Simulation summary

| Formula | Symmetry | System | Method | Remark | Result | lab value |
|---|---|---|---|---|---|---|
| Ag3Li | I4/mmm | (100) facet, 6.0 Å film | WC | - | theoretical band gap 0.00 eV | - |
| Ta2N | P-31m | (10-10) surface, 9.1 Å film | GGA-PBEsol | - | vacuum work function 4.07 eV | - |
| GeO8SiSnTi | Imm2 | P_O (next to 1 Ge, 1 Si and 1 Ti), 1 in 24 | r²SCAN | - | total spin moment ms of the cell 1 μ_B; maximum local spin moment 0.388 μ_B | - |
| GaAlAsP | Cm | (010) surface, 5.9 Å film | r²SCAN | - | surface energy 0.92 J/m² | - |
| ScB2 | - | (11-20) film, about 8 Å thick, with Zr for the outermost Sc | GGA-PBEsol | - | theoretical band gap 0.00 eV | - |
| NNbTa | P31m | Cl_N (site 2 of 2), 1 in 9 | r²SCAN | - | N(E) within ~0.4 eV of EF 0.477 states/eV per atom | - |
| AuCoSi4 | R-3m | - | GGA-PBE | - | V/N 15.3 Å^3/atom | - |
| double perovskite Ba2NbO6Y | - | - | GGA-PBE | - | theoretical smallest direct gap 3.019 eV | band gap = 3.8 eV (powder, diffuse reflectance) |
| orthorhombic NiGe | Pnma | (100) surface, 8.0 Å film | GGA-PBE | - | vacuum work function 4.44 eV | - |
| AlN2Sc | Cm | Ge_Al (site 1 of 2), 1 in 9 | PET-OMat-S (machine-learned potential) | - | energy of substitution 2.56 eV | - |
| As2Se3 | - | neutral V_As in a sheet, 30-atom cell | GGA-PBE | - | total spin moment ms of the cell 1 μ_B; maximum local spin moment 0.468 μ_B | - |
| C54 TiSi2 | Fddd | (001) surface, 10.6 Å film | MACE-MPA-0 (machine-learned potential) | - | surface energy 1.76 J/m² | - |
| B2GaInN4 | I-4 | - | GGA-PBEsol | - | lattice parameter along the a axis 4.309 Å; c-axis lattice parameter 7.684 Å | - |
| Ag | Fm-3m | - | CHGNet 0.3.0 (machine-learned potential) | - | V/N 18.0 Å^3/atom | volume = 17.06 Å³/atom (diffraction) |
| NbW2Mo3 | Cmm2 | (010) surface, 6.8 Å film | GGA-PBE | - | surface energy 2.94 J/m² | - |
| LiAlO2 | P41212 | neutral O vacancy, 32-atom cell, from the pure elements | BLYP | doubtful: it includes the strain energy of another functional's geometry | formation energy 6.31 eV | - |